| Compound | Symmetry | Case | Theory | Remark | Result | experiment |
|---|---|---|---|---|---|---|
| ordered MnIn$_{0.5}$Al$_{0.5}$ | P4/mmm, tetragonal | lattice parameters set to Mn$_{2}$InGa values | WC | - | density of states N(E) averaged over approximately E$_{F}$ ± 0.2 eV 0.420 states/eV per atom; ⟨v$_{F}$⟩ 4.316 10⁵ m/s; spin polarization around the Fermi energy -20.29 %; maximum spin magnetic moment on a single atom 2.410 μB | - |
| ordered GaP$_{0.2}$As$_{0.8}$ | I$\bar{4}$, tetragonal | - | MGGAC | - | calculated lowest direct bandgap 2.214 eV | GaP0.2As0.8 (alloy, F-43m): band gap = 1.62 eV (300 K) |
| BaAgBi | P6$_{3}$/mmc, hexagonal | - | HISS | - | calculated lowest direct bandgap 0.173 eV | - |
| Y$_{3}$Sc$_{2}$InN$_{6}$ | P4/mmm, tetragonal | - | GGA-PBEsol | without LO-TO splitting | highest Γ-point phonon frequency 633 cm^-1 | - |
| InGa$_{3}$AlP$_{5}$ | R3m, rhombohedral | - | B3LYP | - | calculated energy gap 2.05 eV | - |
| BaAg$_{2}$SnTe$_{4}$ | I222, orthorhombic | - | PBEsol+D3(BJ) | doubtful: it includes the strain energy of another functional's geometry | formation energy from the elements -0.39 eV/atom | - |
| CuInSTe | I2$_{1}$2$_{1}$2$_{1}$, orthorhombic | - | N12 | - | formation energy from the elements -0.28 eV/atom | - |
| rock salt MgSe | - | - | DD-r2SCANH | - | calculated lowest direct bandgap 4.354 eV | MgSe (zincblende, F-43m): band gap = 4.0 eV |
| Ta$_{2}$MoVC$_{4}$ | Pmm2, orthorhombic | - | SevenNet-l3i5 (machine-learned potential) | - | Voigt–Reuss–Hill shear modulus 147.4 GPa; Young's modulus (Voigt–Reuss–Hill average) 364.9 GPa; VRH Poisson's ratio 0.238; polycrystalline longitudinal elastic wave velocity v$_{l}$ 6.288 km s⁻¹; aggregate shear-wave velocity V$_{S}$ 3.687 km s⁻¹; elastic-constant Debye temperature T$_{D}$ 552.9 K | - |
| KYS$_{2}$ | R$\bar{3}$m, rhombohedral | ε$_{biax}$ = +2% in the (11$\bar{2}$0) plane | r2SCAN+D3(BJ)-ATM | - | softest optical mode frequency at q = 0 (negative if unstable) 98.26 cm^-1; mean clamped-ion dielectric constant 4.389; directionally averaged long-wavelength refractive index 2.095 | - |
| Ba$_{2}$GeO$_{4}$ | Ama2, orthorhombic | - | r2SCAN+D3(BJ)-ATM | - | static dielectric constant κ 15.4 | - |
| SrFeF6 | R-3 | - | r²SCAN | - | softest optical mode frequency at q = 0 (negative if unstable) -645.3 cm^-1 | - |
| ordered ZrS$_{1.5}$Se$_{0.5}$ | Pm, monoclinic | - | r2SCAN+rVV10 | - | mean atomic volume 23.6 Å^3/atom | - |
| CdHg$_{2}$MgTe$_{4}$ | I$\bar{4}$, tetragonal | - | HSE | - | formation energy from the elements -0.54 eV/atom | - |
| Cd2GeSiAs4 | I-4 | at 1.5 GPa | SG4 | - | softest optical mode frequency at q = 0 (negative if unstable) 33.59 cm^-1 | - |
| spinel MgIn$_{2}$Se$_{4}$ | - | - | r²SCAN | - | formation energy from the elements -0.91 eV/atom | - |
| ordered AlP$_{0.5}$Sb$_{0.5}$ | P$\bar{4}$m2, tetragonal | ε$_{biax}$ = -1% in the (110) plane | MACE-MPA-0 (machine-learned potential) | - | E$_{strained}$ − E$_{unstrained}$ 1.588 meV/atom; direction-averaged in-plane stress σ$_{ip}$ (positive for tension) -1.036 GPa | - |
| ZrMo$_{2}$SiC$_{4}$ | P3m1, trigonal | ε$_{biax}$ = -1% in the (10$\bar{1}$0) plane | GGA-PBEsol | - | mean atomic volume 12.5 Å^3/atom | - |
| Sc7InO12 | Pm | - | r2SCAN+rVV10 | - | formation energy from the elements -3.53 eV/atom | - |
| K$_{2}$ZnPbO$_{4}$ | P2/m, monoclinic | - | HSE | - | crystal density 6.044 g cm⁻³; average nearest-neighbor distance 2.273 Å; a-axis lattice constant 5.593 Å; cell length b 3.348 Å; lattice parameter c 6.350 Å; β (conventional cell) 106.6 deg | - |
| Ta$_{5}$W | P$\bar{3}$m1, trigonal | at 4 gigapascals | r²SCAN | - | a-axis lattice constant 4.608 Å; lattice parameter c 5.646 Å; crystal density 17.41 g cm⁻³; average nearest-neighbor distance 2.809 Å; minimum distance from Ta to its nearest neighbors 2.808 Å; first-shell Ta bond distance (max.) 3.284 Å | - |
| NaAu$_{2}$Cl$_{3}$ | I4/mmm, tetragonal | - | GGA-PBEsol | - | calculated lowest direct bandgap 1.768 eV | - |
| ordered Cd$_{0.75}$Zn$_{0.25}$S | P$\bar{4}$m2, tetragonal | - | HSE | - | calculated energy gap 2.31 eV | - |
| Be$_{2}$Hg$_{2}$ZnS$_{5}$ | I$\bar{4}$m2, tetragonal | -1.2% uniaxial deformation along [110] | r²SCAN | - | calculated energy gap 1.39 eV | - |